Simulation summary

Li2PbGeS3Se (Cmm2), Cm ordering, 44% unlike pairs; SCAN+rVV10 (remark: doubtful: it includes the strain energy of another functional's geometry); relative energy vs. the Cm ordering with 50% heteroatomic pairs: 4.054 meV/atom
Nb2Ni2Zn3 (C2/m), +2% axial strain in the [010] direction; MS-PBEl; computed energy gap: 0.0 eV
BaLaNiSbO6 (Cm); r2SCAN meta-GGA (remark: doubtful: it includes the strain energy of another functional's geometry); ΔHf: -2.5 eV/atom
Mn2Pd3Ni (C2/m), -2.4% axial strain in the [010] direction; r2SCAN meta-GGA; cell length a: 8.341 Å; unit cell dimension b: 3.900 Å; c: 5.381 Å; calculated density: 9.532 g cm⁻³; mean nearest-neighbour distance: 2.651 Å; d_min(Mn–first shell): 2.647 Å
Cd3BeS2Te2 (Pm); PET-OMat-S (machine-learned potential); cell volume per atom: 28 Å³ per atom
TaPt6Ni2 (C2/m); EAM (force field); cell volume per atom: 14 Å³ per atom
C18H14O2S2 (P-1), at p = 2 GPa; r2SCAN+D3(BJ); cell length a: 3.610 Å; unit cell dimension b: 9.599 Å; c: 10.21 Å; calculated density: 1.649 g cm⁻³; mean nearest-neighbour distance: 1.164 Å; d_min(H–first shell): 1.080 Å
Sc4Ru3Pd (P4/mmm); DFT (PBEsol); cell volume per atom: 16 Å³ per atom
CsCo2Se2 (I4/mmm); DFT-LDA; cell volume per atom: 20 Å³ per atom
LiGaSnSe4 (Aem2); r2SCAN meta-GGA (remark: doubtful); hole effective mass (harmonic mean over directions): 0.916 m_e
Cd3Hg2Zn3S8 (P3m1), -1.5% uniaxial strain along [0001]; r2SCAN meta-GGA; cell volume per atom: 23 Å³ per atom
Co3PtN (P-4m2); DFT (PBEsol) (remark: not the ground state); cell volume per atom: 10 Å³ per atom
SnBi4S7 (Cm), -1.5% axial strain in the [100] direction; SevenNet-0 (machine-learned potential); cell volume per atom: 27 Å³ per atom
beta-plumbous oxide, +1.6% [001] uniaxial strain, lateral dimensions fixed; CAM-B3LYP; computed min. direct gap: 6.342 eV [lab value: unstrained PbO (P4/nmm): smallest direct gap 2.84 eV (300 K, optical absorption)]
CrMn2I6 (C2/m), -0.5% isotropic strain within the (001) plane; HSE06 hybrid DFT; highest spin moment of any atom: 4.540 Bohr magnetons
VSi (P2_13); r2SCAN meta-GGA; DOS within ~0.2 eV of EF: 0.447 states/eV per atom; polycrystalline shear modulus in the Voigt-Reuss-Hill approximation: 85.45 GPa; VRH-averaged elastic modulus E: 222.9 GPa; single-crystal elastic constant C11: 317.0 GPa; single-crystal elastic constant C12: 126.5 GPa; single-crystal elastic constant C44: 79.45 GPa
Y2MnPt3Si4 (P-4m2); HSE06 hybrid DFT; bulk modulus B: 166 GPa
AlAg3 (Pm-3m); r2SCAN meta-GGA; DOS within ~0.2 eV of EF: 0.280 states/eV per atom; average band velocity magnitude at EF: 12.62 10⁵ m/s; polycrystalline shear modulus in the Voigt-Reuss-Hill approximation: 30.30 GPa; VRH-averaged elastic modulus E: 83.28 GPa; single-crystal elastic constant C11: 125.9 GPa; single-crystal elastic constant C12: 102.6 GPa
CdPtSn (F-43m); rVV10; cell volume per atom: 23 Å³ per atom
Ga2Al2NP3 (Cm), +1% isotropic strain within the (100) plane; DD-RSH-CAM; computed energy gap: 1.2 eV
Sr2Zn4Ga3Sn (P-4m2), -2.4% isotropic strain within the (110) plane; r2SCAN meta-GGA; out-of-plane strain normal to (110): 2.141 %
Nb8Sn3AuC4 (Imm2), at p = 3 GPa; r2SCAN+SOC; cell volume per atom: 15 Å³ per atom
ZrPdCuIn (F-43m); RPA@r2SCAN; ΔHf: -0.6 eV/atom
CaPdSi2Ge (I4mm); r2SCAN+rVV10+SOC; ΔHf: -0.5 eV/atom
barium titanium oxide (P2_1/m); PET-OMAD-S (machine-learned potential); cell volume per atom: 19 Å³ per atom [lab value: BaTiO3 (R3m): volume 12.85 Å³/atom (diffraction)]
MgCdZn2Te4 (Amm2); ωB97X; computed energy gap: 6.2 eV
Mg3STe2 (Imm2); r2SCAN meta-GGA; polycrystalline shear modulus in the Voigt-Reuss-Hill approximation: 16.07 GPa; VRH-averaged elastic modulus E: 42.97 GPa; Poisson's ratio νH in the Hill approximation: 0.337; polycrystalline longitudinal sound velocity: 4.397 km/s; speed of sound (shear waves, polycrystal): 2.182 km/s
TiFeIrZn (F-43m), noncoplanar tetrahedral spin state; DFT (PBEsol); mean nearest-neighbour distance: 2.569 Å
Co7Al2 (P-3m1), non-spin-polarized; r2SCAN-L (remark: doubtful: it includes the strain energy of another functional's geometry); energy difference ΔE relative to the calculation started from ferromagnetic (FM) order: 335.7 meV per Co atom
AlGa3PAs2Sb (P1); HSE06 hybrid DFT; computed min. direct gap: 1.425 eV; hole effective mass (harmonic mean over directions): 0.186 m_e
AlIn2Se3 (P1), +1.2% axial strain in the [010] direction; sX-LDA; computed min. direct gap: 1.352 eV
calcium fluoride hydride (Pmmn); LAK; hole effective mass (harmonic mean over directions): 0.861 m_e; median optical excitation energy: 9.796 eV